GGA-PBE gives ZrTa₂Os₃Si₃ in Ima2, no. 46 a calculated density of 13.38 g/cc, an E_compound − E_competing phases of -15 meV/atom, a cohesive energy per atom of 7.48 eV atom⁻¹ and a D(EF) of 0.50 per eV per atom.
GGA-PBEsol gives Cr₅Ga₃ in I4/mcm, no. 140 a maximum atomic magnetic moment μ_max of 1.45 μB, a μ_0M_s of 0.00 T, a Fermi-level spin polarization magnitude of 0.0 % and a FM stabilisation energy against the most favourable competing order of -16 meV per magnetic atom.
PBE0 gives MnSi(BO₃)₂ in R3̄, no. 148 a bandgap calculated with the PBE0 hybrid functional of 7.08 eV.
r2SCAN+rVV10 gives Rb2PbO3 in Cmc21 a volume of 20.0 Å3/atom. As measured, it has a volume of 20.34 Å³/atom (diffraction).
r²SCAN predicts that CuFeSeS in Cmm2, no. 35 has a maximum atomic magnetic moment μ_max of 3.22 μB, a μ_0M_s of 0.00 T and a FM stabilisation energy against the most favourable competing order of -413 meV per magnetic atom.
r2SCAN+U predicts that Mn(AsF6)2 in R-3 has a maximum atomic magnetic moment μ_max of 4.30 μB, a μ_0M_s of 0.00 T and a FM stabilisation energy against the most favourable competing order of -1.2 meV per magnetic atom.
r2SCAN+U gives PbFeO₂ in Imma, no. 74 a total magnetic moment per atom of 0.00 μB/atom.
HSE gives NaBa2OsO6 in Fm-3m a maximum atomic magnetic moment μ_max of 0.41 μB, a μ_0M_s of 0.00 T and a FM stabilisation energy against the most favourable competing order of -4 meV per magnetic atom. Measurements on it find a net moment of 0.02 μB/atom (in a saturating field, roughly, the net moment of a canted antiferromagnet, at a low temperature, by magnetisation measurements, on a single crystal).